Within PBE+D3(BJ), Li2GaAl3 (Pmmm) is found to have a volume of 17 Å³ per atom.
CuSe2 (Pa-3) was studied in DFT (LDA), where its volume equals 18 Å³ per atom. Measurements on CuSe2 (Pnnm) find a volume of 19.43 Å³/atom (diffraction).
SrScCuS3 (Cmcm) was studied in MACE-MPA-0 (machine-learned potential), where its volume equals 20 Å³ per atom.
HfZrF8 (C222) was studied in PBE+D3(BJ), where its volume equals 13 Å³ per atom.
Within DFT-PBE, Sn3GeSi2N8 (Pm) ((100) biaxial strain, ε = +1%) is found to have a volume of 14 Å³ per atom.
Within MACE-MPA-0 (machine-learned potential), YLaSiGeO7 (P1) ((010) biaxial strain, ε = +3.6%) is found to have a volume of 15 Å³ per atom.
hexagonal boron nitride ((0001) biaxial strain, ε = -1%) was studied in rev-vdW-DF2, where its volume equals 9 Å³ per atom. Measurements on unstrained BN (P63/mmc) find a volume of 9.04 Å³/atom (diffraction).
ZrHfO4 (Pmc21) was studied in MACE-MPA-0 (machine-learned potential), where its volume equals 12 Å³ per atom.
Zr2TiGeO8 (Cm) ((010) biaxial strain, ε = -1.2%) was studied in SevenNet-0 (machine-learned potential), where its volume equals 14 Å³ per atom.
SiGe7 (P-43m) was studied in MACE-MPA-0 (machine-learned potential), where its volume equals 23 Å³ per atom.
Within DFT-PBEsol, InNiSb2 (P-4m2) is found to have a volume of 27 Å³ per atom.
Within DFT-PBEsol, Sn3Ge3N8 (Pm) (-1% biaxial strain in the (001) plane) is found to have a volume of 14 Å³ per atom.